Computed values

| Crystal | Symmetry | System | Method | Result | experiment |
|---|---|---|---|---|---|
| Eu14Ga3As9P3 | R3 | - | PBE+U | cell length a 12.82 angstrom; c-axis lattice parameter 16.99 angstrom | - |
| WMoO6 | P21/m | -0.8% uniaxial strain along [010] | rev-vdW-DF2 | cell length a 3.847 angstrom; unit-cell edge length b 3.708 angstrom; c-axis lattice parameter 14.30 angstrom; density 6.117 g/cm³; average nearest-neighbor distance 1.785 angstrom; shortest center-to-vertex distance in the W coordination polyhedron 1.708 angstrom | - |
| ordered Ca0.5Sr0.5O2 | I422 | +3% axial strain in the [001] direction | DFT (PBEsol) | cell length a 4.833 angstrom; c-axis lattice parameter 6.496 angstrom; density 4.197 g/cm³; average nearest-neighbor distance 1.842 angstrom; shortest center-to-vertex distance in the O coordination polyhedron 1.490 angstrom; longest O–X distance (X = first-shell neighbor) 1.490 angstrom | - |
| Fe4Ni | Fmmm | biaxially strained by -1% in the (001) plane | DFT (PBEsol) | cell length a 2.808 angstrom; unit-cell edge length b 3.865 angstrom; c-axis lattice parameter 19.72 angstrom; density 8.754 g/cm³; average nearest-neighbor distance 2.389 angstrom; shortest center-to-vertex distance in the Ni coordination polyhedron 2.389 angstrom | - |
| GaAlAsP | Pm | -3% uniaxial strain along [010] | DFT (PBEsol) | cell length a 5.637 angstrom; unit-cell edge length b 3.815 angstrom; c-axis lattice parameter 7.872 angstrom; density 3.975 g/cm³; average nearest-neighbor distance 2.377 angstrom; shortest center-to-vertex distance in the As coordination polyhedron 2.414 angstrom | - |
| ordered Mg0.75Zn0.25O | C2/m | biaxially strained by -3.6% in the (001) plane | DFT (PBEsol) | cell length a 9.547 angstrom; unit-cell edge length b 2.884 angstrom; c-axis lattice parameter 5.291 angstrom; density 4.669 g/cm³; average nearest-neighbor distance 2.043 angstrom; shortest center-to-vertex distance in the Zn coordination polyhedron 2.069 angstrom | - |
| Mg3Ag13 | P4mm | -1% biaxial strain in the (001) plane | DFT (PBEsol) | cell length a 4.028 angstrom; c-axis lattice parameter 16.47 angstrom; density 9.165 g/cm³; average nearest-neighbor distance 2.848 angstrom; shortest center-to-vertex distance in the Mg coordination polyhedron 2.848 angstrom; longest Mg–X distance (X = first-shell neighbor) 2.908 angstrom | - |
| AgVS2O8 | C2/m | - | PBE+U | cell length a 8.410 angstrom; unit-cell edge length b 5.243 angstrom; c-axis lattice parameter 7.749 angstrom; angle β between the conventional lattice vectors a and c 95.70 degrees | - |
| ScGa2AlO6 | P-6m2 | - | r2SCAN meta-GGA | cell length a 3.201 angstrom; c-axis lattice parameter 11.89 angstrom; density 4.838 g/cm³; average nearest-neighbor distance 1.949 angstrom | - |
| In4P3Cl3 | P-1 | biaxially strained by +1% in the (001) plane | PBE+D3(BJ) | cell length a 4.188 angstrom; unit-cell edge length b 6.870 angstrom; c-axis lattice parameter 8.669 angstrom; density 4.396 g/cm³; average nearest-neighbor distance 2.551 angstrom; shortest center-to-vertex distance in the Cl coordination polyhedron 2.630 angstrom | - |
| TaWMo2N4 | P3m1 | - | DFT (PBEsol) | cell length a 2.992 angstrom; c-axis lattice parameter 12.31 angstrom; density 10.65 g/cm³; average nearest-neighbor distance 1.965 angstrom | - |
| ordered Si0.5Ge0.25Sn0.25 | P3m1 | - | DFT (PBE) | cell length a 4.054 angstrom; c-axis lattice parameter 13.80 angstrom; density 4.186 g/cm³; average nearest-neighbor distance 2.486 angstrom | - |
| GeBiSbTe4 | R3m | +0.8% uniaxial strain along [1-100] | rev-vdW-DF2 | cell length a 4.345 angstrom; c-axis lattice parameter 40.01 angstrom; density 6.995 g/cm³; average nearest-neighbor distance 3.019 angstrom; shortest center-to-vertex distance in the Ge coordination polyhedron 2.903 angstrom; longest Ge–X distance (X = first-shell neighbor) 3.084 angstrom | - |
| zinc monoxide | P4_2/mnm | - | DFT (PBE) | cell length a 5.623 angstrom; c-axis lattice parameter 3.287 angstrom; density 5.202 g/cm³; average nearest-neighbor distance 1.971 angstrom; minimum Zn–neighbor distance d_min 1.971 angstrom | ZnO (hexagonal, P63mc): density = 5606 kg/m³ (293 K) |
| Sr2ZrNbO6 | P4/mmm | - | DFT (PBEsol) | cell length a 4.074 angstrom; c-axis lattice parameter 8.164 angstrom; density 5.581 g/cm³; average nearest-neighbor distance 2.193 angstrom; shortest center-to-vertex distance in the Zr coordination polyhedron 2.037 angstrom; longest Zr–X distance (X = first-shell neighbor) 2.084 angstrom | - |
| HfTa3 | Cmmm | -3% axial strain in the [001] direction | DFT (PBEsol) | cell length a 3.363 angstrom; unit-cell edge length b 4.747 angstrom; c-axis lattice parameter 9.181 angstrom; density 16.35 g/cm³; average nearest-neighbor distance 2.805 angstrom; shortest center-to-vertex distance in the Ta coordination polyhedron 2.770 angstrom | - |
| GeSiCSn | P3m1 | - | r2SCAN meta-GGA | cell length a 3.715 angstrom; c-axis lattice parameter 6.183 angstrom; density 5.200 g/cm³; average nearest-neighbor distance 2.102 angstrom | - |
| polar orthorhombic hafnium(IV) oxide | Pca2_1 | biaxially strained by +1% in the (001) plane | DFT (PBEsol) | cell length a 5.257 angstrom; unit-cell edge length b 5.048 angstrom; c-axis lattice parameter 4.990 angstrom; density 10.56 g/cm³; average nearest-neighbor distance 2.061 angstrom; shortest center-to-vertex distance in the Hf coordination polyhedron 2.035 angstrom | unstrained HfO2 (phase not stated): density = 10 g/cm³ |
| WC-type molybdenum mononitride | - | - | r2SCAN meta-GGA | cell length a 2.862 angstrom; c-axis lattice parameter 2.841 angstrom; density 9.063 g/cm³; average nearest-neighbor distance 2.179 angstrom; shortest center-to-vertex distance in the N coordination polyhedron 2.179 angstrom; longest N–X distance (X = first-shell neighbor) 2.179 angstrom | a = 2.87, c = 2.81 Å (Bh); MoN (hexagonal): density = 9.18 g/cm³ (theoretical (full) density) |
| HfPtSe2Te2 | P2/m | - | r2SCAN+D3(BJ) | cell length a 6.444 angstrom; unit-cell edge length b 3.842 angstrom; c-axis lattice parameter 6.839 angstrom; density 8.143 g/cm³; average nearest-neighbor distance 2.632 angstrom; angle β between the conventional lattice vectors a and c 108.7 degrees | - |
| ordered Ge0.25Si0.75O2 | C2 | -1.6% axial strain in the [100] direction | DFT (PBEsol) | cell length a 6.965 angstrom; unit-cell edge length b 7.086 angstrom; c-axis lattice parameter 6.970 angstrom; density 2.750 g/cm³; average nearest-neighbor distance 1.645 angstrom; shortest center-to-vertex distance in the O coordination polyhedron 1.630 angstrom | - |
| ordered Hf0.25Ti0.25Zr0.5O2 | P-42m | - | DFT (PBEsol) | cell length a 5.045 angstrom; c-axis lattice parameter 5.027 angstrom; density 6.968 g/cm³; average nearest-neighbor distance 1.984 angstrom; shortest center-to-vertex distance in the Hf coordination polyhedron 2.069 angstrom; longest Hf–X distance (X = first-shell neighbor) 2.318 angstrom | - |
| ordered W0.5Mo0.5 | R-3m | - | DFT (PBE) | cell length a 3.000 angstrom; c-axis lattice parameter 12.64 angstrom; density 14.15 g/cm³; average nearest-neighbor distance 2.727 angstrom | - |
| La2NiMnS6 | Fm-3m | at 7.5 GPa | DFT (PBEsol) | cell length a 8.838 angstrom; density 5.617 g/cm³; average nearest-neighbor distance 2.382 angstrom; shortest center-to-vertex distance in the Ni coordination polyhedron 2.192 angstrom; longest Ni–X distance (X = first-shell neighbor) 2.192 angstrom; volume change -6.283 % | - |
| Ruddlesden–Popper Li2La2Ti3O10 | - | pressurized to 12 GPa | DFT (PBEsol) | cell length a 3.808 angstrom; c-axis lattice parameter 24.17 angstrom; density 5.641 g/cm³; average nearest-neighbor distance 1.939 angstrom; shortest center-to-vertex distance in the La coordination polyhedron 2.479 angstrom; longest La–X distance (X = first-shell neighbor) 2.807 angstrom | Li2La2Ti3O10 (I4/mmm) at ambient pressure: a = 3.83, c = 26.56 Å (powder X-ray diffraction) |
| LaFeS3 | Pm-3m | - | DFT (PBEsol) | cell length a 4.505 angstrom; density 5.283 g/cm³; average nearest-neighbor distance 2.439 angstrom | - |
| ordered ZnSn0.25Ge0.25Si0.5N2 | P1 | -3% axial strain in the [100] direction | DFT (PBE) | cell length a 5.075 angstrom; unit-cell edge length b 5.513 angstrom; c-axis lattice parameter 6.552 angstrom; density 5.626 g/cm³; average nearest-neighbor distance 1.858 angstrom; shortest center-to-vertex distance in the Sn coordination polyhedron 2.026 angstrom | - |
| GaAlO3 | R3c | +1.2% biaxial strain in the (0001) plane | DFT (PBEsol) | cell length a 4.949 angstrom; c-axis lattice parameter 13.10 angstrom; density 5.187 g/cm³; average nearest-neighbor distance 1.899 angstrom; shortest center-to-vertex distance in the O coordination polyhedron 1.891 angstrom; longest O–X distance (X = first-shell neighbor) 2.106 angstrom | - |
| ordered W0.75Mo0.25B2 | P3m1 | - | DFT (PBE) | cell length a 3.017 angstrom; c-axis lattice parameter 14.04 angstrom; density 11.02 g/cm³; average nearest-neighbor distance 1.939 angstrom | - |
| CaPbZr2O6 | Pmm2 | - | DFT (PBEsol) | cell length a 4.089 angstrom; unit-cell edge length b 5.806 angstrom; c-axis lattice parameter 6.003 angstrom; density 6.125 g/cm³; average nearest-neighbor distance 2.081 angstrom | - |
| ordered Sb2S1.5Te1.5 | C2/m | - | PBE+D3(BJ) | cell length a 20.14 angstrom; unit-cell edge length b 4.072 angstrom; c-axis lattice parameter 6.905 angstrom; density 5.683 g/cm³; average nearest-neighbor distance 2.770 angstrom; angle β between the conventional lattice vectors a and c 94.46 degrees | - |
| Ag3Zn3Sn2 | Pm | +1% biaxial strain in the (010) plane | r2SCAN meta-GGA | cell length a 5.737 angstrom; unit-cell edge length b 4.262 angstrom; c-axis lattice parameter 6.230 angstrom; density 8.255 g/cm³; average nearest-neighbor distance 2.742 angstrom | - |